formula, symmetry, system, theory, remark, result, measured
CrVP2O8F2, P-1, "neutral missing O atom (site 1 of 4), supercell size: 28 atoms", HSE, doubtful, theoretical largest Eg near the Fermi energy 2.465 eV, -
NbVO5, Pnma, -, HISS, -, theoretical largest Eg near the Fermi energy 3.913 eV; theoretical energy of the lowest unoccupied state relative to the highest occupied state 3.913 eV, -
GeSiCSn, I212121, "As substituting for Sn, 1 in 8", r²SCAN, -, theoretical largest Eg near the Fermi energy 0.235 eV; theoretical energy of the lowest unoccupied state relative to the highest occupied state 0.000 eV, -
Li3N, P6/mmm, "S substituting for N, 1 in 8", LAK, "doubtful: the moment doesn't fit the electron count, so bands are partly filled on this k-mesh", theoretical largest Eg near the Fermi energy 0.900 eV; theoretical energy of the lowest unoccupied state relative to the highest occupied state 0.000 eV, undoped Li3N (P6/mmm): band gap 2.2 eV (300 K)
MgZn7S4Se4, P1, "neutral missing Zn atom (site 4 of 7), supercell size: 32 atoms", HSE, "doubtful: a hybrid seldom loses a moment, so this one has probably kept a false state from its start", theoretical largest Eg near the Fermi energy 2.591 eV; theoretical energy of the lowest unoccupied state relative to the highest occupied state 0.000 eV; net spin magnetic moment per cell 0.000 μ_B; maximum local spin moment 0.079 μ_B, -
NbAs2, C2/m, "Bi substituting for As (8-fold site), 1 in 24", CAM-B3LYP+SOC, -, theoretical largest Eg near the Fermi energy 0.347 eV; theoretical energy of the lowest unoccupied state relative to the highest occupied state 0.347 eV, "undoped NbAs2 (C2/m): band gap 0 eV (a metal, no gap)"
tetragonal perovskite PbTiO3, -, -, B1WC, -, theoretical largest Eg near the Fermi energy 3.120 eV; theoretical energy of the lowest unoccupied state relative to the highest occupied state 3.120 eV, -
Cs4AgI3, Cmmm, "Te-for-I substitution (site 2 of 2), 1-in-12 replacement", WC, -, theoretical largest Eg near the Fermi energy 2.381 eV; theoretical energy of the lowest unoccupied state relative to the highest occupied state 0.000 eV, -
Sn2WMo2S10, P1, "In-for-Sn substitution, 1-in-4 replacement", HSE, -, theoretical largest Eg near the Fermi energy 0.596 eV; theoretical energy of the lowest unoccupied state relative to the highest occupied state 0.000 eV, -
delafossite ScCuO2, R-3m, "Sn-for-Sc substitution, 1-in-13 replacement", r²SCAN, -, theoretical largest Eg near the Fermi energy 1.415 eV; theoretical energy of the lowest unoccupied state relative to the highest occupied state 0.335 eV, "undoped ScCuO2 (3-layer polytype, R-3m): optical gap 3.88 eV (powder, UV-vis absorption spectra)"
Cu2BiInSe4, I-42m, "Cd-for-Bi substitution, 1-in-4 replacement", HSE06+SOC, "doubtful: the cells may be in different spin or electronic states, so their differences needn't come from the stated change", theoretical largest Eg near the Fermi energy 0.777 eV, -
Hg3As2Cl2, P-1, "P-for-As substitution, 1-in-10 replacement", TASK, -, theoretical largest Eg near the Fermi energy 1.655 eV; theoretical energy of the lowest unoccupied state relative to the highest occupied state 1.655 eV, -
Mo4S5Se3, P3m1, -, ωB97X, -, theoretical largest Eg near the Fermi energy 4.385 eV; theoretical energy of the lowest unoccupied state relative to the highest occupied state 4.385 eV, -
LaH2Cl, -, 2D form, r²SCAN+D3(BJ), -, theoretical largest Eg near the Fermi energy 2.628 eV; theoretical energy of the lowest unoccupied state relative to the highest occupied state 2.628 eV, -
Mg2Cd4ZnSe7, R3m, "neutral missing Se atom (site 4 of 7), supercell size: 42 atoms", HSE, -, theoretical largest Eg near the Fermi energy 1.768 eV; theoretical energy of the lowest unoccupied state relative to the highest occupied state 1.768 eV, -
Ga5Al2As2Sb5, P1, "Ge-for-Sb substitution (site 1 of 5), 1-in-10 replacement", HSE, -, theoretical largest Eg near the Fermi energy 0.703 eV; theoretical energy of the lowest unoccupied state relative to the highest occupied state 0.000 eV, -
CsB3H8, Cmcm, "neutral H self-interstitial, supercell size: 72 atoms", DD-RSH-CAM, doubtful, theoretical largest Eg near the Fermi energy 3.820 eV, -
PbBrI, R-3m, "neutral Pb interstitial, 24-atom cell", HSE06+D3(BJ), -, theoretical largest Eg near the Fermi energy 1.470 eV; theoretical energy of the lowest unoccupied state relative to the highest occupied state 1.132 eV, -
wurtzite ZnSe, P63mc, "Ge substituting for Zn, 1 in 18", GGA-PBEsol, -, theoretical largest Eg near the Fermi energy 0.669 eV; theoretical energy of the lowest unoccupied state relative to the highest occupied state 0.669 eV, "undoped ZnSe (wurtzite, P63mc): band gap 2.8 eV (0 K, direct)"
CsNaPbF6, P312, -, GW (G0W0 from r²SCAN), -, theoretical largest Eg near the Fermi energy 7.867 eV; theoretical energy of the lowest unoccupied state relative to the highest occupied state 7.867 eV, -
Ba2BiNbO6, C2/m, "Sb-for-Bi substitution, 1-in-4 replacement", DD-RSH-CAM+SOC, -, theoretical largest Eg near the Fermi energy 3.519 eV; theoretical energy of the lowest unoccupied state relative to the highest occupied state 3.519 eV, "Ba2BiNbO6 (double perovskite, R-3): band gap 2.8 eV (film, 300 K, UV-vis-NIR absorption)"
BaNiSe2O8, R-3, "neutral missing O atom (3-fold site), supercell size: 36 atoms", HSE, -, theoretical largest Eg near the Fermi energy 4.387 eV; theoretical energy of the lowest unoccupied state relative to the highest occupied state 4.387 eV; net spin magnetic moment per cell 6 μ_B; maximum local spin moment 1.772 μ_B, -
ordered chalcopyrite ZnSnP2, -, -, r²SCANh, -, theoretical largest Eg near the Fermi energy 1.756 eV; theoretical energy of the lowest unoccupied state relative to the highest occupied state 1.756 eV, "band gap 1.66 eV (chalcopyrite, at Γ)"
YScInN3, C2, "Cd-for-In substitution (site 1 of 2), 1-in-6 replacement", r²SCAN+rVV10, -, theoretical largest Eg near the Fermi energy 1.973 eV; theoretical energy of the lowest unoccupied state relative to the highest occupied state 0.000 eV, -
Na4BrI3, Pm-3m, -, vdW-DF, -, theoretical largest Eg near the Fermi energy 3.815 eV; theoretical energy of the lowest unoccupied state relative to the highest occupied state 3.815 eV, -
LaPS, Pnma, -, MN12-SX, -, theoretical largest Eg near the Fermi energy 0.636 eV; theoretical energy of the lowest unoccupied state relative to the highest occupied state 0.636 eV, -
PdTe2O5, C2/c, "neutral missing O atom (site 1 of 3), supercell size: 32 atoms", r²SCAN, -, theoretical largest Eg near the Fermi energy 1.111 eV; theoretical energy of the lowest unoccupied state relative to the highest occupied state 1.111 eV, -
InTaO4, Pnc2, "Hg-for-In substitution, 1-in-4 replacement", v2-sregTM, -, theoretical largest Eg near the Fermi energy 2.444 eV; theoretical energy of the lowest unoccupied state relative to the highest occupied state 0.421 eV, -
BiIn2SbTe6, -, 2D form, LDA, -, theoretical largest Eg near the Fermi energy 0.269 eV; theoretical energy of the lowest unoccupied state relative to the highest occupied state 0.269 eV, -
InGa4AlP6, C2, -, GGA-PBEsol, -, theoretical largest Eg near the Fermi energy 1.450 eV; theoretical energy of the lowest unoccupied state relative to the highest occupied state 1.450 eV, -
Sb4Se3Te3, Cm, "P-for-Te substitution (site 2 of 3), 1-in-9 replacement", HSE06+D3(BJ), -, theoretical largest Eg near the Fermi energy 0.274 eV; theoretical energy of the lowest unoccupied state relative to the highest occupied state 0.000 eV, undoped Sb2Se1.5Te1.5 (alloy): optical gap 0.09 eV (optical properties)
Ga3AlPAs3, P3m1, "neutral missing Ga atom (next to 3 As and 1 P), supercell size: 32 atoms", r²SCAN, "doubtful: the moment doesn't fit the electron count, so bands are partly filled on this k-mesh", theoretical largest Eg near the Fermi energy 0.823 eV; theoretical energy of the lowest unoccupied state relative to the highest occupied state 0.000 eV, -